We ran LDA on a sheet of CdNi2Br6 (-1% uniaxial strain in its plane, at right angles to a shortest lattice vector) and found that its net spin moment is 0.44 Bohr magnetons per atom.
When Gd2BiO2 (I4/mmm) is calculated with PBEsol, the net spin moment is 2.79 Bohr magnetons per atom.
We ran PBE on Ti2NbVO8 (titanium niobium vanadium oxide) (C2/m) (at 3 GPa) and found that its net spin moment is 0.17 Bohr magnetons per atom.
When MnS (manganese sulfide) (I-4m2) (-1% biaxial strain in the (001) plane) is calculated with r2SCAN+rVV10, the net spin moment is 0.00 Bohr magnetons per atom.
We ran r²SCAN on SrCoNiF7 (strontium cobalt nickel fluoride) (C2) and found that its net spin moment is 0.00 Bohr magnetons per atom.
When CoNiB (Ima2) is calculated with r²SCAN, the net spin moment is 0.49 Bohr magnetons per atom.
We ran PBEsol on HfVSe4 (Pc) (+1.5% biaxial strain in the (001) plane, other dimensions held) and found that its net spin moment is 0.17 Bohr magnetons per atom.
We ran r2SCAN+rVV10 on Ti3ReS8 (titanium rhenium sulfide) (P-6m2) and found that its net spin moment is 0.03 Bohr magnetons per atom.
We ran PBEsol on a free-standing 2D crystal of FeBr2 (iron bromide) (on the lattice of FeCl2) and found that its net spin moment is 1.33 Bohr magnetons per atom.
We ran PBE on intermetallic Zr2CoSn4 (Cmcm) and found that its net spin moment is 0.09 Bohr magnetons per atom.
We ran r2SCANh on Li2CoCl4 (lithium cobalt chloride) (Cmmm) (+1.5% uniaxial strain along [010]) and found that its net spin moment is 0.43 Bohr magnetons per atom. In experiments on unstrained Li2CoCl4 (Cmmm), the saturation moment per atom is 0.34 μB (powder, in a saturating field, 2.5 K, SQUID magnetisation at 70 kOe).
We ran SCAN on intermetallic Fe4Co3Ni (P4/mmm) (+1.5% uniaxial strain along [110]) and found that its net spin moment is 2.30 Bohr magnetons per atom.
We ran LDA on SbTiO3 (P4mm) (remark: not the ground state) and found that its net spin moment is 0.00 Bohr magnetons per atom.
We ran LDA on intermetallic Co5Cu (P-62m) (+3.6% uniaxial strain along [1-100], other dimensions held) and found that its net spin moment is 1.30 Bohr magnetons per atom.
When intermetallic TiTa2 (Fd-3m) is calculated with PBEsol, the net spin moment is 0.27 Bohr magnetons per atom.
We ran BLYP on intermetallic CuNi3 (I4/mmm) (at 6 GPa) and found that its net spin moment is 0.37 Bohr magnetons per atom.
We ran PBEsol on BaMn2SnO6 (barium manganese tin oxide) (P4/mmm) (at 3 GPa) and found that its net spin moment is 0.60 Bohr magnetons per atom.
We ran PBE on intermetallic Co3Pd (C2/m) (on the lattice of Co3Cu) and found that its net spin moment is 1.35 Bohr magnetons per atom.
When intermetallic CrFePtPd (Pmm2) (+1.12% shear strain between [001] and [010]) is calculated with PBEsol, the net spin moment is 0.00 Bohr magnetons per atom.
When MnTi2SnO6 (manganese titanium tin oxide) (R3) (+2% biaxial strain in the (0001) plane) is calculated with PBEsol, the net spin moment is 0.50 Bohr magnetons per atom.
When cubic PrO2 (at 8 GPa) is calculated with LDA, the net spin moment is 0.33 Bohr magnetons per atom.
When MnNiF4 (manganese nickel fluoride) (Cmmm) (-2.4% uniaxial strain along [100]) is calculated with PBE+U, the net spin moment is 0.50 Bohr magnetons per atom.
When La2RuAlO6 (lanthanum ruthenium aluminum oxide) (P4/mmm) (at 7.5 GPa) is calculated with PBE (remark: doubtful), the net spin moment is 0.00 Bohr magnetons per atom.
When intermetallic CdMnBi2 (P4/nmm) is calculated with PW91, the net spin moment is 0.00 Bohr magnetons per atom.